Calculated properties

When InGaS2 (P-6m2) (-3.6% uniaxial strain along [0001], other dimensions held) is calculated with HSE06@PBE, the computed band gap is 1.59 eV.
When MoS4W (P-6m2, hexagonal) (at 1.5 GPa) is calculated with GW (G0W0@PBE), the computed band gap is 1.16 eV. In the lab, MoS4W (alloy, P63/mmc) at ambient pressure shows a band gap of 1.4 eV (photoluminescence at ambient conditions).
When CuInAl4S8 (R3m) (-1% biaxial strain in the (11-20) plane) is calculated with GGA-PBE (remark: doubtful: the k-points may have missed a band edge, or a crossing of bands), the computed band gap is 1.07 eV.
We ran r²SCAN on AsCr2 (P4/nmm, tetragonal) (-1% biaxial strain in the (001) plane) (remark: doubtful) and found that its computed band gap is 0.00 eV.
When InLiO2 (P4/mmm, tetragonal) (at 15 GPa) is calculated with rev-vdW-DF2, the computed band gap is 0.00 eV. In the lab, InLiO2 (I41/amd) shows an optical gap of 4.0 eV (from a Tauc plot, at an unstated temperature, by diffuse reflectance, on a powder).
We ran PBE0 on CuAu-ordered AsGa2Sb (+1.2% biaxial strain in the (001) plane) (remark: doubtful: the run may have ended in a false, metastable or unconverged electronic or spin state) and found that its computed band gap is 0.17 eV. As measured, unstrained GaAs0.5Sb0.5 (alloy, F-43m) has a band gap of 0.81 eV.
We ran GGA-PBEsol on Mg6Zn2Te7Se (Imm2) (-0.75% biaxial strain in the (001) plane) and found that its computed band gap is 0.47 eV.
We ran DFT-LDA on MgMnPCl (R3m) (remark: not the ground state) and found that its computed band gap is 0.00 eV.
We ran DFT-LDA on Hf2NbCN2 (I4mm) and found that its computed band gap is 0.00 eV.
When wurtzite AsB is calculated with GW (G0W0@LDA), the computed band gap is 1.76 eV. As measured, AsB (zincblende, F-43m) has a band gap of 1.83 eV (single crystal, UV-Vis transmission).
We ran r2SCAN+D3(BJ) on Na2O3Si (Cmc2_1, orthorhombic) and found that its computed band gap is 4.68 eV.
When MoBiBr (P-6m2) is calculated with TPSS, the computed band gap is 0.00 eV.